formula; space group; system; method; remark; result; observed
InGaAl2N4; I-42m; neutral In vacancy, 40-atom cell; HISS; doubtful; calculated widest gap near the Fermi level 1.580 eV; -
In2Zn2PNO2; Pm; -; SCAN+rVV10; -; density of states within about 0.4 eV of the Fermi level 0.065 states/eV per atom; -
intermetallic Mg2ScSn3; Cmmm; (010) slab, 7.1 Å film; DFT (PBEsol); doubtful; work function 3.98 eV; -
zirconium tin silicide Zr5Sn3Si; P6_3/mcm; Ga at the Si position, 1 in 4; r2SCAN meta-GGA; -; substitution energy 0.39 eV; -
Al2Ga2B2AsP5; C2; -; r2SCAN meta-GGA; -; volume 17.6 Å³/atom; -
CsHSe; R3m; (11-20) slab, 16.8 Å film; WC; -; electron affinity 1.66 eV; -
Hf3ZrPd2; P4mm; -; DFT (PBEsol); -; density of states within about 0.2 eV of the Fermi level 0.645 states/eV per atom; -
antiferrodistortive TiSrO3; -; N at the O position (6-fold site), 16.7% N; WC; -; "calculated widest gap near the Fermi level 0.579 eV; calculated gap between filled and empty levels 0.000 eV"; undoped TiSrO3 (perovskite, I4/mcm): band gap 3.26 eV (single crystal, 3 K, optical absorption)
Sn2GeSi3N8; R3m; In substituting for Sn (6-fold site), 1 in 4; HSE06 hybrid DFT; -; "calculated widest gap near the Fermi level 2.001 eV; calculated gap between filled and empty levels 0.000 eV; net spin moment of the cell 1 μB; largest spin moment on one atom 0.163 μB"; -
Mg8SiSn3; Pm-3m; (111) surface, 3.8 Å film; HSE06 hybrid DFT; -; "mean distance to the nearest neighbour 2.771 Å; distance between the film's outermost nuclei 1.570 Å; shortest distance between two atoms 2.739 Å"; -
intermetallic Ta5WRu6; Immm; -; r2SCAN+rVV10+SOC; doubtful: it includes the strain energy of another functional's geometry; formation energy -0.37 eV/atom; -
columbite-type SnO2; -; Be at the Sn position, 1 in 8; HSE06 hybrid DFT; doubtful: it includes the strain energy of another functional's geometry; substitution energy 3.81 eV; -